DFT results

zinc blende ZnSe was studied in PET-MAD-S 1.6 (machine-learned potential), where its bulk modulus equals 61 GPa. Experimentally, it has a bulk modulus of 61.8 GPa.
hexagonal Sr2Ag5Zn5 (space group P6mm) was studied in PET-OMat-S (machine-learned potential), where its bulk modulus equals 58 GPa.
Within MACE-MPA-0 (machine-learned potential), TaMn4Al8 (space group I4/mmm) is found to have a bulk modulus of 110 GPa.
SrMn2SbBi (space group P3m1) was studied in MACE-MPA-0 (machine-learned potential), where its bulk modulus equals 37 GPa.
B2 YZn (space group Pm-3m) was studied in PET-OMat-S (machine-learned potential), where its bulk modulus equals 55 GPa. In experiments on it, the bulk modulus is 62 GPa.
Within SevenNet-l3i5 (machine-learned potential), TlNb4O5F (space group P4/mmm) is found to have a bulk modulus of 118 GPa.
In2YAlN4 (space group P1) was studied in PET-OMat-S+D3(BJ) (machine-learned potential), where its bulk modulus equals 135 GPa.
hcp iridium was studied in PBEsol, where its bulk modulus equals 388 GPa. Experimentally, Ir (Fm-3m) has a bulk modulus of 355 GPa.